compound; space group; case; functional; remark; result; measured
ordered Cd₀.₅Zn₀.₅Te; P-4m2; [110] axis strained uniaxially by +2%; DFT-LDA; -; calculated smallest direct gap 0.509 eV; -
C₄H₁₀F₄SiS₂; P2₁/c; -; GW (G0W0@r²SCAN); -; calculated smallest direct gap 8.510 eV; -
MgGeN₂; R-3m; -; DD-r²SCANH; -; calculated smallest direct gap 4.930 eV; MgGeN2 (Pna21): band gap 4.28 eV (film, optical transmittance)
MgSiS₃; C2/c; -; r²SCAN0; -; calculated smallest direct gap 4.072 eV; -
C₆F₄I₂; P2₁/c; -; HSE12; -; calculated smallest direct gap 4.403 eV; -
cubic antiperovskite Na₃SeH; -; -; r²SCAN; -; calculated smallest direct gap 3.748 eV; -
BaHfAsPO₈; Cm; (100) biaxial strain, ε_∥ = +2.4%, ε_⊥ = 0; B3LYP; -; calculated smallest direct gap 6.595 eV; -
In₆P₄AsSb; P3m1; under biaxial strain of -3% in the (0001) plane; r²SCANh; -; calculated smallest direct gap 0.284 eV; -
ordered Ga₀.₈₇₅Al₀.₁₂₅S; P3m1; (0001) biaxial strain, ε_∥ = +2%, ε_⊥ = 0; r²SCAN0; -; calculated smallest direct gap 3.291 eV; -
MgCu₂SiTe₃S; Pc; -; M06-SX; -; "calculated smallest direct gap 1.948 eV; median energy of the optical transitions 5.402 eV"; -
LiNbF₆; R-3; -; HSE; -; calculated smallest direct gap 7.428 eV; -
C₅H₆N₂O₄; P-1; -; DFT-LDA; -; calculated smallest direct gap 3.126 eV; -
CeNiSi; P63/mmc; -; HSE; -; calculated smallest direct gap 0.488 eV; -
Ag₂ZnSiO₄; Pc; under biaxial strain of -1.6% in the (001) plane; HSE; -; calculated smallest direct gap 2.408 eV; -
ordered Ga₀.₆Al₀.₄As; I-4m2; [100] axis strained uniaxially by +3%; TPSS; -; calculated smallest direct gap 0.804 eV; Ga0.6Al0.4As (alloy, F-43m): band gap 1.92 eV (film, 296 K, band-edge photoluminescence peak energy, composition by AES)
ordered In₀.₃₇₅Ga₀.₆₂₅As; R3m; ordered, space group R3m, 38% unlike pairs; HSE; -; calculated smallest direct gap 0.616 eV; -
Al3As2Sb; P31m; -; HSE; -; calculated smallest direct gap 1.546 eV; -
CuAuAl₂Te₄; I-4; external pressure of 2 GPa; HSE; -; "calculated smallest direct gap 1.919 eV; hole mass (harmonic mean over directions) 0.342 m_e"; -
beta-CuCNS; R3m; under biaxial strain of -3% in the (10-10) plane; HSEsol; -; calculated smallest direct gap 3.156 eV; CuCNS (rhombohedral beta-CuCNS, R3m): smallest direct gap 3.84 eV (film, UV-vis absorption)
SnC; P63/mmc; -; HSE; -; calculated smallest direct gap 0.726 eV; -
AuTaBr₆; R-3; external pressure of 4 GPa; r²SCAN; -; calculated smallest direct gap 0.989 eV; -
As₂O₃; R3m; -; r²SCAN+rVV10; -; calculated smallest direct gap 3.461 eV; As2O3 (monoclinic, P21/c): band gap 4.0 eV
MgLa₂SiSe₆; R-3; -; HSE; -; calculated smallest direct gap 1.318 eV; -
C₈H₆O₄S₂W; P-1; external pressure of 1 GPa; r²SCAN+D3(BJ); doubtful: the cell isn't fully relaxed; calculated smallest direct gap 1.834 eV; -
CdZn₄Se₄Te; R3m; under biaxial strain of +2% in the (0001) plane; HSE; -; "calculated smallest direct gap 0.798 eV; energy relative to the unstrained cell 5.957 meV/atom; mean in-plane stress, positive in tension 2.018 GPa"; -
CaLaCuS3; Cmcm; -; r²SCAN; -; calculated smallest direct gap 1.749 eV; -
MgPb₅Se₆; R32; -; r²SCAN0; -; "calculated smallest direct gap 2.644 eV; median energy of the optical transitions 4.904 eV"; -
CS2; Cmce; +3% biaxial strain in the (010) plane; HSE06+D3; -; "calculated smallest direct gap 4.380 eV; energy relative to the unstrained cell 0.482 meV/atom; mean in-plane stress, positive in tension 0.123 GPa"; -
GeCl₂F₂; Fdd2; -; evGW@r²SCAN; -; calculated smallest direct gap 9.857 eV; -
AgHgSI; Pmma; +2.4% biaxial strain in the (001) plane; DSH; -; calculated smallest direct gap 2.849 eV; -
C7H5Br2NO2; P-1; -1% uniaxial strain along [010]; HSE06+D3(BJ); -; "calculated smallest direct gap 3.765 eV; hole mass (harmonic mean over directions) 2.552 m_e"; -
CsAgCdSe₂; I-4m2; -; rev-vdW-DF2; -; calculated smallest direct gap 0.695 eV; -